[r2SCAN+rVV10] MnN2Se2 in P-3m1: D_calc = 3.735 g cm⁻³, nearest-neighbor distance averaged over all atoms = 1.929 Å, unit-cell parameter a = 3.532 Å, unit cell dimension c = 9.914 Å, average Se-site bond length (3 nearest neighbors) = 2.476 Å
[HSE06] Ag2CdGeSSe3 in Aem2: D_calc = 5.396 g cm⁻³, nearest-neighbor distance averaged over all atoms = 2.425 Å, unit-cell parameter a = 8.194 Å, unit cell dimension b = 8.292 Å, unit cell dimension c = 12.13 Å
[r²SCAN] Mn5Si3-type Y5Si3: D_calc = 4.435 g cm⁻³, nearest-neighbor distance averaged over all atoms = 2.945 Å, unit-cell parameter a = 8.452 Å, unit cell dimension c = 6.400 Å, average Si-site bond length (11 nearest neighbors) = 3.211 Å [expt.: density = 4.514 g/cm³ (X-ray), a = 8.409, c = 6.342 Å (polycrystal, powder X-ray diffraction)]
[PBEsol] MoMnIrGe in F-43m, -2% uniaxial strain along [001] (remark: doubtful): D_calc = 12.70 g cm⁻³, nearest-neighbor distance averaged over all atoms = 2.604 Å, d_min(Ir–first shell) = 2.604 Å, maximum distance from Ir to its first-shell neighbors = 2.604 Å, mean ε_trans = 0.735 %